{"formula": "HfYC4", "sg": "Pmmm", "case": "-1% (001) biaxial strain", "xc": "revPBE", "density of states within about 0.2 eV of the Fermi level [states/eV per atom]": 0.204}
{"formula": "spinel Rh2MnO4", "xc": "DFT (PBEsol)", "largest spin moment on one atom [μB]": 3.694}
{"formula": "AgNi", "sg": "P-6m2", "xc": "PET-OMat-S (machine-learned potential)", "volume [Å³ per atom]": 14.3}
{"formula": "CsCl-type NiTi", "case": "P = 9 GPa", "lab value": "NiTi (P21/m) at ambient pressure: volume = 13.73 Å³/atom (diffraction)", "xc": "DFT (PBEsol)", "volume [Å³ per atom]": 12.5}
{"formula": "Ge2SbInSe5", "sg": "P3m1", "xc": "DFT (PBE)", "remark": "doubtful: it includes the strain energy of another functional's geometry", "energy of formation [eV per atom]": -0.30}
{"formula": "WGe", "sg": "P213", "case": "same cell size and shape as RuGe", "xc": "DFT (PBEsol)", "density of states within about 0.2 eV of the Fermi level [states/eV per atom]": 0.569}
{"formula": "Pb2SSe", "sg": "R-3m", "case": "-1.2% biaxial strain in the (10-10) plane", "xc": "PET-OMAD-S (machine-learned potential)", "volume [Å³ per atom]": 26.8}
{"formula": "AlN", "sg": "Fm-3m", "lab value": "AlN (F-43m): smallest direct gap = 5.93 eV (film, spectroscopic ellipsometry)", "xc": "DFT-LDA", "computed smallest direct gap [eV]": 6.023}